formula  space group  method  heat of formation [eV atom⁻¹]  experiment
aluminum orthoarsenate  I-4  r²SCAN  -2.14  AlAsO4 (P3121): formation enthalpy -1431.1 kJ/mol (298.15 K)
BiMnCrS4 (bismuth manganese chromium sulfide)  P2/m  r2SCAN+rVV10  -0.64  -
CeRu3B2 (cerium ruthenium boride)  P6/mmm  r²SCAN  -0.54  -
Hf-Ti-Ni compound HfTiNi  Fmmm  r²SCAN  -0.26  -
CsBiF4 (cesium bismuth fluoride)  P2_1  rev-vdW-DF2  -2.65  -
BeCN2  I-4m2  HSE06  -0.45  -
Li6PtSi2 (lithium platinum silicide)  P3m1  PBEsol  -0.39  -
half-Heusler LiCdP  F-43m  PBEsol  -0.48  -
LaC (lanthanum carbide)  I4/mmm  r²SCAN  0.24  -
ScGaH  Cmcm  r²SCAN  -0.63  -
1T-titanium disulphide  -  r2SCAN+D4  -1.52  formation enthalpy -407 kJ/mol, or -1.406 eV/atom (powder, thermochemical tables of Kubaschewski et al.)
Cs2TlInF6 (cesium thallium indium fluoride)  Fm-3m  HSE06  -2.62  -
NaCa2AgAs2 (sodium calcium silver arsenide)  Pmc2_1  HSE06  -0.90  -
Na3YBi2  P-3m1  r2SCAN+rVV10  -0.63  -
CaCuP  P63/mmc  r²SCAN  -1.00  -
MgHg(SCN)4  P-1  r²SCAN  -0.03  -